First-principles data

Formula	Space group	Method	Electronic part of the relative permittivity at the r²SCAN level	measured
rhombohedral SnP2S6	R3	r2SCAN	6.22	electronic permittivity 6.645 (single crystal, in the basal plane, constant term A)
triclinic W2HgSmO8	P-1	r2SCAN	3.90	-
CuAu-ordered GaAlN2	P-4m2	r2SCAN	4.80	Al0.5Ga0.5N (alloy, P63mc): electronic permittivity 4.4 (film, in the basal plane, infrared ellipsometry)
half-Heusler TiFeTe	-	r2SCAN	19.10	-
orthorhombic AlCdSbTe	Pmn2_1	r2SCAN	8.83	-
Cs2HgSnTe4	I-42m	r2SCAN	6.48	-
trigonal Mo4Ga3Se10S	P321	r2SCAN	10.15	-
ZnGeTeO6	P312	r2SCAN	4.03	-